formula & space group & case & functional & mean atomic volume [Å³ per atom] & experiment \\
\hline
cotunnite (PbCl2) & Pnma & - & r2SCAN & 26.6 & volume = 25.91 Å³/atom (diffraction) \\
GeSeTe & P3m1, trigonal & - & r2SCAN & 24.5 & - \\
Al3GaN5Y & Imm2, orthorhombic & - & r2SCAN & 11.9 & - \\
In6Ir & P4/mmm, tetragonal & at a pressure of 1 GPa & MACE-MPA-0 (machine-learned potential) & 24.3 & - \\